{"formula": "ordered Rb₂S₀.₅Se₀.₅", "sg": "No. 123", "xc": "PBEsol", "average volume per atom [Å^3/atom]": 39.7}
{"formula": "GaAlN2", "sg": "R3m", "xc": "LDA", "average volume per atom [Å^3/atom]": 10.9}
{"formula": "ordered Sn₀.₂₅Ge₀.₇₅O", "sg": "No. 6", "xc": "rVV10", "formation energy [eV/atom]": -1.30}
{"formula": "Zr3CoZn2", "sg": "P4/mmm", "xc": "PET-OMat-S (machine-learned potential)", "remark": "not the ground state; without LO-TO splitting", "maximum zone-center phonon frequency (no LO-TO splitting) [cm⁻¹]": 197}
{"formula": "Sn3GeSi", "sg": "R3m", "xc": "LDA", "remark": "without LO-TO splitting", "maximum zone-center phonon frequency (no LO-TO splitting) [cm⁻¹]": 359}
{"formula": "wurtzite magnesium selenide", "xc": "r²SCAN", "εs": 6.7}
{"formula": "BaS₃Sn", "sg": "No. 167", "xc": "HSE06", "average volume per atom [Å^3/atom]": 25.1}
{"formula": "cubic yttrium(III) oxide", "xc": "HSE06", "lowest zone-center optical phonon frequency (negative if imaginary) [cm⁻¹]": 113.2}
{"formula": "MgO₃Zn₂", "sg": "No. 36", "xc": "PET-OMat-S (machine-learned potential)", "directionally averaged lattice thermal conductivity κL at 300 K [W m-1 K-1]": 24.71, "directionally averaged lattice thermal conductivity at 300 K without isotope scattering [W m-1 K-1]": 26.20}
{"formula": "Na₅PS", "sg": "No. 123", "xc": "r²SCAN", "remark": "doubtful", "hole eff. mass (directional harmonic avg.) [m₀]": 0.776}
{"formula": "ordered Ta₁.₅Nb₀.₅Cr", "sg": "No. 123", "xc": "HISS", "remark": "doubtful: the k-mesh, or the interpolation on it, may be too coarse; without LO-TO splitting", "maximum zone-center phonon frequency (no LO-TO splitting) [cm⁻¹]": 319}
{"formula": "AlAs₄BIn₂", "sg": "No. 38", "case": "(001) in-plane biaxial strain of +2.25%", "xc": "LDA", "strain energy per atom [meV per atom]": 6.788, "avg. in-plane stress (+ = tension) [GPa]": 2.146}
{"formula": "Al₃CuGe₂Y₃", "sg": "No. 189", "xc": "MS2", "density of states within about 0.2 eV of the Fermi energy [states/eV per atom]": 0.422}
{"formula": "AsGa₃Se₃Te₃", "sg": "No. 160", "xc": "HSE06+D3(BJ)", "calculated band gap Eg [eV]": 0.00}
{"formula": "Sr3P2", "sg": "C2/m", "xc": "PBEsol", "bulk modulus K [GPa]": 36}
{"formula": "Al5NPAs3", "sg": "Cm", "xc": "LDA", "average electron effective mass [m₀]": 0.41}
{"formula": "ordered NaIn₀.₅Al₀.₅Se₀.₅S₁.₅", "sg": "No. 1", "xc": "PBEsol", "average electron effective mass [m₀]": 0.28}
{"formula": "AgAlHg₂O₄", "sg": "No. 121", "xc": "PET-OMat-S (machine-learned potential)", "remark": "without LO-TO splitting", "maximum zone-center phonon frequency (no LO-TO splitting) [cm⁻¹]": 659}
{"formula": "AuGeIn₂Sr", "sg": "No. 107", "xc": "HSE06", "bulk modulus K [GPa]": 58}
{"formula": "TiW", "sg": "No. 139", "xc": "LDA", "density of states within about 0.2 eV of the Fermi energy [states/eV per atom]": 1.423}
{"formula": "Ir₂NbW", "sg": "No. 47", "xc": "AM05", "formation energy [eV/atom]": -0.41}
{"formula": "perovskite potassium tantalum oxide", "case": "+3.6% shear, axes [001] and [110]", "xc": "HSE06", "calculated lowest direct bandgap [eV]": 4.081, "strain energy per atom [meV per atom]": 5.614, "shear stress [GPa]": 3.947, "measured": "unstrained KTaO3 (Pm-3m): smallest direct gap = 4.35 eV (single crystal, spectroscopic ellipsometry)"}
{"formula": "Cu₆InSn", "sg": "No. 187", "xc": "PBEsol", "lowest zone-center optical phonon frequency (negative if imaginary) [cm⁻¹]": 83.77, "e-ph resistivity at 300 K (I ∥ ab) [μΩ cm]": 7.188, "phonon resistivity ρph parallel to c at T = 300 K [μΩ cm]": 5.865, "electron-phonon mass enhancement parameter λ": 0.315, "electronic mean free path ℓ at 300 K [nm]": 13.74}
{"formula": "NNb₃", "sg": "No. 187", "case": "with the lattice vectors of Re₃N", "xc": "rMS-RPBEl", "density of states within about 0.2 eV of the Fermi energy [states/eV per atom]": 0.730, "⟨vF⟩ [10⁵ m/s]": 4.026}